{"formula": "Ca-La-Ru compound Ca2La2Ru", "sg": "P4/mmm", "case": "neutral point defect C_i, relative to the pure elements, supercell of 30 atoms", "xc": "PBEsol", "formation energy [eV]": -0.1}
{"formula": "MnSn", "sg": "P6/mmm", "xc": "PBEsol+SOC", "magnetic moment [μB/atom]": 1.1}
{"formula": "Ni6AuIn4Bi", "sg": "P-6m2", "case": "Cd substituting for In (site 2 of 3), 1 in 12", "xc": "HSE06", "substitution energy [eV]": 0.7}
{"formula": "Ta-V-Sn compound Ta3V4Sn", "sg": "P4/mmm", "case": "neutral point defect Vac_Sn, relative to the pure elements, supercell of 32 atoms", "xc": "r2SCAN", "formation energy [eV]": 4.3}
{"formula": "C15 LaAl2", "case": "point defect Ga_Al, 1 out of 16", "xc": "r2SCAN+D3(BJ)", "density of states within about 0.4 eV of the Fermi level [states/eV per atom]": 0.549}
{"formula": "Ti-Pt-Cu-Al compound Ti2PtCuAl2", "sg": "P-6m2", "case": "(11-20) surface plane, 4.3 Å thick film", "xc": "WC", "density of states within about 0.2 eV of the Fermi level [states/eV per atom]": 1.433}
{"formula": "KCoCl3 (potassium cobalt chloride)", "sg": "P6_3/mmc", "xc": "MACE-MPA-0 (machine-learned potential)", "lowest optical phonon at the zone centre (negative if imaginary) [cm⁻¹]": -27.94}
{"formula": "PbHfO3 (lead hafnium oxide)", "sg": "R-3", "case": "(11-20) surface plane, 11.3 Å thick film", "measured": "bulk PbHfO3 (perovskite, Pbam): band gap 3.4 eV (optical measurement)", "xc": "HSE06", "theoretical smallest direct gap [eV]": 4.501}
{"formula": "HfGa2-type TiAl2", "case": "point defect Zr_Ti, 1 out of 8", "xc": "HSE06", "remark": "doubtful: it includes the strain energy of another functional's geometry", "substitution energy [eV]": -0.1}
{"formula": "Ru-Cu-Al compound Ru2CuAl3", "case": "film, in (010) orientation,, thickness ≈ 12 Å, indexed as {110} in the underlying cubic cell", "xc": "BLYP", "work function [eV]": 4.3}
{"formula": "Au-Zn-Ga compound AuZn4Ga", "sg": "P4/mmm", "case": "(110) surface plane, 7.3 Å thick film", "xc": "mTASK", "remark": "doubtful", "density of states within about 0.2 eV of the Fermi level [states/eV per atom]": 0.202}
{"formula": "Y3Ge2Si2", "sg": "C2/m", "xc": "r2SCAN", "lattice constant a [Å]": 10.64, "lattice constant b [Å]": 4.151, "lattice constant c [Å]": 7.448, "density [g/cm³]": 5.229, "mean distance to the nearest neighbour [Å]": 2.643, "β of the conventional cell [°]": 115.3}
{"formula": "RhPtGe2", "sg": "Pmn21", "case": "(010) surface, 11.1 Å film", "xc": "PBEsol", "work function [eV]": 4.8}
{"formula": "Mo-Ni compound MoNi2", "case": "film, in (001) orientation,, approximately 8 Å in thickness, {0001}-oriented with respect to the parent hexagonal axes", "xc": "GAM", "density of states within about 0.2 eV of the Fermi level [states/eV per atom]": 0.967}
{"formula": "Rb2PdI6 (rubidium palladium iodide)", "sg": "I4/m", "case": "(101) surface plane, 12.7 Å thick film", "xc": "r2SCAN", "ionization potential [eV]": 5.8}
{"formula": "CuC2NH2Br", "case": "point defect Te_Br in a sheet, 16.7% Te-doped", "xc": "r2SCAN", "height between the outermost atoms [Å]": 4.215, "mean distance from the doped site to its 3 nearest neighbours [Å]": 2.502, "change in area per atom [%]": 2.750}
{"formula": "Y5Sc3As8 (yttrium scandium arsenide)", "sg": "R-3m", "case": "neutral point defect V_As (next to 3 Sc and 3 Y), 32-site supercell", "xc": "MS1", "remark": "doubtful", "net spin moment of the cell [μB]": 0.000, "largest spin moment on one atom [μB]": 0.000}
{"formula": "Mg5AgIn4", "sg": "P4/mmm", "case": "(110) surface, 9.2 Å film", "xc": "r2SCAN", "density of states within about 0.2 eV of the Fermi level [states/eV per atom]": 0.398}
{"formula": "Ga7AlAsSb7", "sg": "R3m", "case": "neutral point defect Al_Sb (site 7 of 7), 48-site supercell", "xc": "HSE06", "theoretical gap between filled and empty levels [eV]": 0.000}
{"formula": "Ti-Mo-Co compound Ti4MoCo3", "sg": "P4/mmm", "case": "(110) surface plane, 6.4 Å thick film", "xc": "r2SCAN", "surface energy [J/m2]": 2.2}
{"formula": "Mg-Ag-Al compound Mg3Ag4Al", "sg": "R-3m", "case": "point defect Cd_Al, 1 out of 4", "xc": "r2SCAN+rVV10", "substitution energy [eV]": 0.0}
{"formula": "CoNi2Al2", "sg": "I4/mmm", "case": "(001) surface, 21.5 Å film", "xc": "LDA", "theoretical band gap [eV]": 0.0}
{"formula": "CuBSSe", "sg": "I2_12_12_1", "case": "point defect Br_S, 1 out of 8", "xc": "r2SCAN", "lattice constant a [Å]": 5.123, "lattice constant b [Å]": 5.258, "lattice constant c [Å]": 9.417, "change in volume per atom [%]": 2.868}
{"formula": "La-Pt-Zn-Al compound LaPt4Zn2Al", "sg": "R-3m", "xc": "PBEsol", "theoretical band gap [eV]": 0.0}
{"formula": "Sc-Zn-In compound ScZnIn2", "sg": "Cmcm", "case": "neutral point defect H_i, relative to the pure elements, supercell of 32 atoms", "xc": "r2SCAN", "formation energy [eV]": 0.4}
{"formula": "NaNiAsO4", "sg": "R-3", "case": "point defect Mo_As, 1 out of 6", "xc": "r2SCAN", "net spin moment of the cell [μB]": 11, "largest spin moment on one atom [μB]": 1.679}
{"formula": "Ca-Pd-Ag compound Ca3PdAg2", "sg": "P4/mmm", "case": "neutral point defect V_Ag, relative to the pure elements, supercell of 24 atoms", "xc": "HSE06", "remark": "doubtful: it includes the strain energy of another functional's geometry", "formation energy [eV]": 0.6}
{"formula": "Bi3Sb3Se4S2Te3", "sg": "P1", "xc": "PET-OMat-S+D3(BJ) (machine-learned potential)", "shear modulus (Hill average) [GPa]": 17.44, "Young's modulus (Hill average) [GPa]": 44.73, "highest zone-centre vibration of the computed cell [cm⁻¹]": 219.9, "energy of mixing from Bi6Se4S2Te3 and Sb6Se4S2Te3 in the P-1 structure [meV/atom]": -1.976, "Poisson's ratio (Hill average)": 0.282}
{"formula": "mixed-valence perovskite CsAuBr3", "measured": "band gap 1.6 eV", "xc": "SCAN", "theoretical band gap [eV]": 0.7}
{"formula": "Ti-V compound TiV2", "sg": "Fd-3m", "case": "neutral point defect Vac_Ti, titanium-rich, 24 atoms/cell", "xc": "PBEsol", "formation energy [eV]": 3.4}
{"formula": "Fe-Pd-Ni compound Fe4Pd4Ni5", "case": "film, in (100) orientation,, ≈9-Å-thick layer with the outermost Fe substituted by Co, indices in the ordered crystal's lattice basis", "xc": "HSE06", "largest spin moment on one atom [μB]": 3.559}
{"formula": "Sr2MgAg", "sg": "P4/mmm", "case": "(110) surface, 11.1 Å film", "xc": "PBEsol", "remark": "doubtful", "density of states within about 0.2 eV of the Fermi level [states/eV per atom]": 0.766}